crystal	symmetry	case	theory	average volume per atom [Å3/atom]	experimental value
CsLiTe2	P6_3/mmc	at a pressure of 1.5 GPa	r2SCAN	38	-
ScGaAl2S6	R3	-	PET-MAD-S 1.6 (machine-learned potential)	18	-
hexagonal boron nitride	-	-	LDA	9	volume 9.04 Å³/atom (diffraction)
tantala	Pmmn	[001] axis strained uniaxially by -1.5%	PBE	14	unstrained Ta2O5 (Pmmm): volume 12.73 Å³/atom (diffraction)
Fe2Pt3Ni3	P4mm	[001] axis strained uniaxially by +1%	EAM (force field)	12	-
Ta2AlN3	P-6	-	PBEsol	11	-
beta-gallium(III) oxide	C2/m	-	PBEsol	11	volume 10.44 Å³/atom (273 K, diffraction)
WMo3Se8	P-6m2	+1% biaxial strain parallel to (0001)	rev-vdW-DF2	21	-